Simulation summary

compound & symmetry & experiment & functional & computed energy gap [eV] \\
\hline
KCu3S2 & P-6m2 & KCu3S2 (C2/m): band gap 1.46 eV (powder, UV-vis absorption) & hybrid DFT (HSE06) & 1.33 \\